DD-RSH-CAM predicts that Bi substituting for Ba in cubic BaZrO3 (Pm-3m) (1 in 8) (remark: doubtful: the run may have ended in a false, metastable or unconverged electronic or spin state) has a calculated largest eigenvalue gap in the neighborhood of the Fermi level of 5.517 eV, a calculated E_LUMO − E_HOMO of 0.000 eV, a total spin moment per cell of 0.250 Bohr magnetons and a largest local spin magnetic moment μ_spin of 0.059 Bohr magnetons. In the lab, undoped BaZrO3 (Pm-3m) shows a band gap of 5.02 eV (powder, diffuse reflectance).

GAM predicts that the (10-10) surface of Mg2PdGa3 (P63/mmc) (4.5 Å film) (remark: doubtful) has a D(E) averaged from about 0.2 eV below to about 0.2 eV above E_F of 0.488 states/eV per atom.

rVV10 predicts that W3SnS7Se (P3m1) has a D(E) averaged from about 0.4 eV below to about 0.4 eV above E_F of 0.082 states/eV per atom.

MACE-MPA-0 (machine-learned potential) gives Ga2AlNAs2 (P3m1) a bulk modulus B_0 of 72 GPa.

DFT (PBEsol) gives NbCo₂Cu (Fm3̄m) a calculated E_gap of 0.00 eV.

HSE06 hybrid DFT gives Sr₄Ta₃NbO₁₄ (Amm2) (remark: doubtful: it includes the strain energy of another functional's geometry) a Sr₂Ta₂O₇–Sr₂Nb₂O₇ mixing energy (Cmcm endmembers as reference) of -1.012 meV/atom.

MGGAC predicts that the (1 0 0) surface of Ba₂MgB₂S₆ (C2/m) (5.0 Å thick film) has an ionization potential (IP) of 4.63 eV.

r²SCAN+SOC predicts that Ba(Ti) in Ti₃Sn (Pm3̄m) (site fraction 1/24) has a D(E) averaged from about 0.4 eV below to about 0.4 eV above E_F of 1.252 states/eV per atom.

DFT (PBEsol) predicts that Sc(Zr) (site 2 of 2) in Lu₄Zr₃O₁₂ (P1̄) (site fraction 1/6) has a total spin moment per cell of 1 Bohr magnetons and a largest local spin magnetic moment μ_spin of 0.140 Bohr magnetons.

SG4 predicts that Cd(Au) in Zr₂AuAg (I4/mmm) (site fraction 1/8) has a D(E) averaged from about 0.4 eV below to about 0.4 eV above E_F of 0.923 states/eV per atom.

HSE06 hybrid DFT predicts that neutral Mgᵢ in Mg₂PbF₆ (P3̄1m) (calculated in a cell of 27 atoms) has a calculated largest eigenvalue gap in the neighborhood of the Fermi level of 4.309 eV and a calculated E_LUMO − E_HOMO of 1.972 eV.

r2SCAN meta-GGA predicts that ScCu₉In₂ (C2/m) has a length of lattice vector a of 8.536 Å, a unit cell dimension b of 4.928 Å and a cell parameter along the c axis of 8.519 Å.